We ran PBE0 on orthorhombic LaFeO3 (space group Pnma) and found that its lattice constant a is 5.582 Å, its lattice constant b is 7.843 Å and its lattice constant c is 5.534 Å. Experiment gives LaFeO3 (Pnma) a = 5.566, b = 7.854, c = 5.554 Å (orthorhombic perovskite, ceramic, 300 K, Pnma setting, powder XRD, on the paper's own axes).